the (010) ordered Ga₀.₅Al₀.₅Sb surface [Cm] (5.6 Å slab) was studied in WC, where its density of states within about 0.2 eV of the Fermi level equals 0.360 states/eV per atom.

Within SevenNet-l3i5 (machine-learned potential), the (001) Pt2Mo-type MoNi₂ surface (3.8 Å slab) is found to have a surface energy of 2.64 J/m2.

A neutral F vacancy in Rb2PdAgF6 [I4/mmm] (30-atom cell, from the pure elements) was studied in PET-MAD-S 1.6 (machine-learned potential), where its formation energy equals 3.03 eV.

Within GGA-PBE, the (100) RhCuAl₄ surface [I422] (12.0 Å slab) is found to have a work function of 4.22 eV.

Within PET-MAD-S 1.6 (machine-learned potential), the (11-20) surface of TiTaNbC3 [P3m1] (7.7 Å film) is found to have a surface energy of 3.72 J/m2.

Within PBE+D3(BJ), a 2D sheet of CuBr₂ [C2/m] (1-layer-thick film) is found to have a formation energy of -0.37 eV/atom.

Experiment gives K (Im-3m) a volume of 71.77 Å³/atom (66 K, diffraction). Within r2SCAN+D3(BJ), body-centered cubic K is found to have a volume of 73.8 Å³/atom.

Within GGA-PBEsol, the (001) rock-salt LaS surface (5.8 Å slab) is found to have a density of states within about 0.2 eV of the Fermi level of 0.437 states/eV per atom.

A Mn substitutional on Zn (site 3 of 3) in ordered Mg₀.₅Zn₀.₅O [P3m1] (doped with 16.7% manganese) was studied in GGA-PBEsol, where its net spin moment of the cell equals 4.938 μB and its largest spin moment on one atom equals 3.820 μB.

Within DFT-LDA, a slab model of the (001) surface of BaPtSi (ca. 10 Å thick, in the ordered crystal's own setting, outermost Pt sites occupied by Ag) is found to have a work function of 3.21 eV.

Within GGA-PBEsol, a neutral H interstitial in C [I41/amd] (under -1% of biaxial strain in the (001) plane, 32-atom cell) is found to have a largest shift of a host atom of 0.358 Å.

MgGeN₂ [R3̄m] was studied in GGA-PBEsol, where its volume equals 9.5 Å³/atom.

Within GGA-PBEsol, BiSeI [Pnma] is found to have a mean electron effective mass of 0.25 m_e.

Experimentally, the (110) surface of GaP (F-43m) has an ionisation energy of 6.01 eV ((110) face). The (110) surface of zinc-blende GaP [F-43m] (11.7 Å film) was studied in r2SCAN meta-GGA, where its ionization energy equals 5.60 eV.

the (112̄0) Sc₂In surface [P6₃/mmc] (7.5 Å slab) was studied in GGA-PBEsol, where its mean distance to the nearest neighbour equals 2.962 Å, its distance between the film's outermost nuclei equals 5.193 Å and its shortest distance between two atoms equals 2.867 Å.

Within GGA-PBE, the (112̄0) wurtzite BP surface (4.8 Å slab) is found to have an ionization energy of 5.75 eV.

The (11-20) surface of In2Al3As5 [R3m] (4.1 Å film) was studied in GGA-PBEsol, where its mean distance to the nearest neighbour equals 2.448 Å, its distance between the film's outermost nuclei equals 2.827 Å and its shortest distance between two atoms equals 2.401 Å.

Within HSE06@PBE, a slab model of the (101̄0) surface of MgTe (~12 Å thick) is found to have an ionization energy of 6.31 eV.

NiAsP [Pca21] was studied in AM05, where its density of states within about 0.4 eV of the Fermi level equals 0.242 states/eV per atom.

the (110) AuCuCd₂Pb₂ surface [F222] (9.5 Å slab) was studied in PET-MAD-S 1.6 (machine-learned potential), where its surface energy equals 0.49 J/m2.

Within DFT-LDA, neutral O at an interstitial site in ordered W₀.₅Mo₀.₅SSe [P6̄m2] (24 atoms per supercell, pure elements as reference) (remark: doubtful: it includes the strain energy of another functional's geometry) is found to have a formation energy of 0.20 eV.

A neutral Si vacancy (site 1 of 5) in Sn3Si5 [P1] (32-atom cell, Si-rich) was studied in GGA-PBEsol, where its formation energy equals 0.17 eV.

Within GGA-PBEsol, the (001) surface of Ni3Ga4 [C2/m] (13.7 Å film) is found to have a density of states within about 0.2 eV of the Fermi level of 0.500 states/eV per atom.

Within GGA-PBEsol, the (010) Ti₂Nb₃CN₄ surface [Immm] (4.3 Å slab) is found to have a surface energy of 1.58 J/m2.

Within GGA-PBE, ordered In₀.₅Ga₀.₅ScO₃ [R3] is found to have a volume of 11.8 Å³/atom.

Within SCAN, Ba₂ZrPbO₆ [P4/mmm] is found to have a calculated band gap of 2.06 eV.

Within r2SCAN meta-GGA, a Ni substitutional on Cu in cuprite Cu₂O (1 in every 16 substituted) is found to have a lattice constant a of 4.250 Å, a mean distance from the doped site to its 2 nearest neighbours of 1.862 Å and a change in volume per atom of -0.644 %.

Mg3Sn [P63/mmc] was studied in GGA-PBE, where its density of states within about 0.4 eV of the Fermi level equals 0.420 states/eV per atom.

Within GGA-PBE, Zr₄CuHg [P4/mmm] is found to have an elastic constant C33 of 137.1 GPa and an elastic constant C44 of 59.36 GPa.

Experiment gives undoped KI (Fm-3m) a band gap of 6.34 eV. A Te substitutional on I in KI [Fm3̄m] (1 in every 16 substituted) was studied in RPBE, where its calculated widest gap near the Fermi level equals 3.338 eV and its calculated gap between filled and empty levels equals 0.000 eV.

Within PBE+D3(BJ), BiSb₃Se₃Te₃ [Cm] is found to have a lattice constant a of 7.243 Å, a lattice constant b of 4.181 Å and a lattice constant c of 19.44 Å.

Within rev-vdW-DF2, the (001) FeB-type TiSi surface [Pnma] (5.0 Å slab) is found to have a work function of 4.53 eV.